DFT results

[PBE] SnSSe (R3m, No. 160): V/N = 26 Å³ per atom
[LDA] Si2GeC (P-4m2), +0.8% uniaxial strain along [110]: V/N = 15 Å³ per atom
[PBE] Ga4AlAs4Sb (Imm2, No. 44), -1.2% [001] uniaxial strain: V/N = 25 Å³ per atom
[GFN1-xTB (tight binding)] Sn3Ge7 (R3m): V/N = 27 Å³ per atom
[PET-OMat-S (machine-learned potential)] Sc5Al2N7 (R-3m, No. 166), under biaxial strain of +1.5% in the (0001) plane: V/N = 11 Å³ per atom
[PBE+D3(BJ)] TaMo3S6Se2 (Imm2, No. 44), -1% [100] uniaxial strain: V/N = 18 Å³ per atom
[SevenNet-0 (machine-learned potential)] BaNbMnP2 (I-4m2, No. 119): V/N = 21 Å³ per atom
[SevenNet-l3i5 (machine-learned potential)] SiGe3 (P-4m2, No. 115): V/N = 23 Å³ per atom
[PBE] YNiP (P63/mmc): V/N = 17 Å³ per atom
[LDA] YAl5N6 (P-3m1, No. 164): V/N = 9 Å³ per atom
[PBE] hexagonal close-packed niobium metal: V/N = 19 Å³ per atom; vs measured: Nb (Im-3m): volume 18.07 Å³/atom (diffraction)
[LDA] InGaB2N4 (Pm, No. 6): V/N = 10 Å³ per atom
[PBEsol] Cd5S4Se (Imm2), +2.4% uniaxial strain along [001]: V/N = 26 Å³ per atom
[PBE] TiHfCN (P4/mmm): V/N = 11 Å³ per atom
[PET-OMat-S (machine-learned potential)] Cu2PtWO6 (R-3, No. 148): V/N = 11 Å³ per atom
[CHGNet 0.3.0 (machine-learned potential)] half-Heusler ScPdSb: V/N = 22 Å³ per atom
[PET-OMat-S (machine-learned potential)] In2AlGaN4 (Pm, No. 6): V/N = 13 Å³ per atom
[PBE] cubic CsSnI3 (Pm-3m): V/N = 50 Å³ per atom; vs measured: CsSnI3 (Pnma): volume 43.59 Å³/atom (300 K, diffraction)
[LDA] B2 cesium chloride: V/N = 31 Å³ per atom; vs measured: volume 34.84 Å³/atom (diffraction)
[PBEsol] Zr4TiN5 (R-3m), +0.5% biaxial strain in the (0001) plane: V/N = 11 Å³ per atom
[PBEsol] Sr2RuSnO6 (I4/m, No. 87), P = 5 GPa: V/N = 12 Å³ per atom
[PBEsol] Ge3SnS2Te2 (P4/mmm, No. 123), P = 1.5 GPa: V/N = 24 Å³ per atom
[PBE] cubic perovskite strontium titanium oxide: V/N = 12 Å³ per atom; vs measured: volume 11.85 Å³/atom (diffraction)
[GFN1-xTB (tight binding)] GeSi3C4 (R3m) (remark: doubtful: it relaxed to a cell whose proportions differ from the given one's by over 8%): V/N = 12 Å³ per atom
[LDA] BaPb2Bi2 (P-3m1, No. 164): V/N = 37 Å³ per atom
[SevenNet-l3i5 (machine-learned potential)] YNbO4 (yttrium niobate) (P2/c, No. 13), under biaxial strain of -2% in the (010) plane: V/N = 12 Å³ per atom; vs measured: unstrained YNbO4 (C2/c): volume 12.22 Å³/atom (diffraction)
[rev-vdW-DF2] Pd2Se3S (P21, No. 4): V/N = 21 Å³ per atom
[PET-OMat-S (machine-learned potential)] FeCoPtNi5 (P4/mmm, No. 123): V/N = 12 Å³ per atom
[PBE] Mn2AuZn (P4/mmm, No. 123), +1.5% [110] uniaxial strain (remark: not the ground state): V/N = 15 Å³ per atom
[CHGNet 0.3.0 (machine-learned potential)] W4GaAlC2 (P-6m2, No. 187): V/N = 13 Å³ per atom
[PBE] rocksalt niobium(IV) carbide (Fm-3m, No. 225): V/N = 11 Å³ per atom; vs measured: volume 11.16 Å³/atom (diffraction)
[AM05] Ti2CSi (Pmmn), at 3 GPa: V/N = 13 Å³ per atom